DFT results

| Formula | Symmetry | Case | experiment | Method | Result |
|---|---|---|---|---|---|
| LiGd2Si3 | No. 191 | - | - | PBE+U | lattice parameter a 8.182 Å; lattice parameter c 4.083 Å |
| Cs2O6IBr | Cm | - | - | PBEsol | lattice parameter a 6.542 Å; b 6.456 Å; lattice parameter c 9.282 Å; volumetric mass density 4.818 g/cm³; conventional unit-cell parameter β 91.12 deg |
| tetrairon nitride | No. 221 | - | a = 3.797 Å (γ', 293 K), density 7.21 g/cm³ (roaldite, γ') | PBEsol | lattice parameter a 3.689 Å; volumetric mass density 7.850 g/cm³; average distance from each atom to its closest neighbor 1.997 Å |
| ZrMoPt4Si6 | Pm | +1.5% uniaxial strain along [001] | - | PBEsol | lattice parameter a 5.493 Å; b 3.524 Å; lattice parameter c 9.494 Å; volumetric mass density 10.26 g/cm³; average distance from each atom to its closest neighbor 2.457 Å; shortest Si nearest-neighbour distance 2.400 Å |
| Hf3SnO8 | No. 115 | - | - | PBEsol | lattice parameter a 3.556 Å; lattice parameter c 10.43 Å; volumetric mass density 9.846 g/cm³; average distance from each atom to its closest neighbor 2.045 Å |
| VMo3C2 | Pc | -2% biaxial strain in the (001) plane | - | PBEsol | lattice parameter a 4.558 Å; b 5.828 Å; lattice parameter c 5.221 Å; volumetric mass density 8.690 g/cm³; average distance from each atom to its closest neighbor 2.037 Å; shortest Mo nearest-neighbour distance 2.053 Å |
| SnSi5C6 | P3m1 | - | - | LDA | lattice parameter a 3.143 Å; lattice parameter c 15.52 Å; volumetric mass density 4.142 g/cm³; average distance from each atom to its closest neighbor 1.890 Å; shortest Si nearest-neighbour distance 1.841 Å; longest Si bond length in the first coordination shell 1.918 Å |
| WMo2S4Se2 | No. 8 | uniaxially strained by -1.5% along [010] | - | PBE+D3(BJ) | lattice parameter a 12.46 Å; b 3.150 Å; lattice parameter c 9.627 Å; volumetric mass density 6.805 g/cm³; average distance from each atom to its closest neighbor 2.423 Å; shortest Mo nearest-neighbour distance 2.387 Å |
| GdCuSn | No. 186 | - | a = 4.533, c = 7.373 Å (polycrystal, 295 K, powder X-ray diffraction) | PBE | lattice parameter a 4.574 Å; lattice parameter c 7.395 Å; volumetric mass density 8.415 g/cm³; average distance from each atom to its closest neighbor 2.801 Å |
| LaYAl2O6 | No. 155 | uniaxially strained by -3% along [0001] | - | PBE | lattice parameter a 5.393 Å; lattice parameter c 12.61 Å; volumetric mass density 5.925 g/cm³; average distance from each atom to its closest neighbor 1.996 Å; shortest La nearest-neighbour distance 2.410 Å; longest La bond length in the first coordination shell 2.410 Å |
| rubidium tellurite | No. 12 | - | - | PBEsol | lattice parameter a 11.62 Å; b 6.441 Å; lattice parameter c 7.454 Å; volumetric mass density 4.149 g/cm³; average distance from each atom to its closest neighbor 2.208 Å; conventional unit-cell parameter β 96.23 deg |
| GaBBi2 | No. 156 | - | - | PBE | lattice parameter a 4.188 Å; lattice parameter c 7.101 Å; volumetric mass density 7.676 g/cm³; average distance from each atom to its closest neighbor 2.509 Å; shortest Ga nearest-neighbour distance 2.689 Å; longest Ga bond length in the first coordination shell 2.780 Å |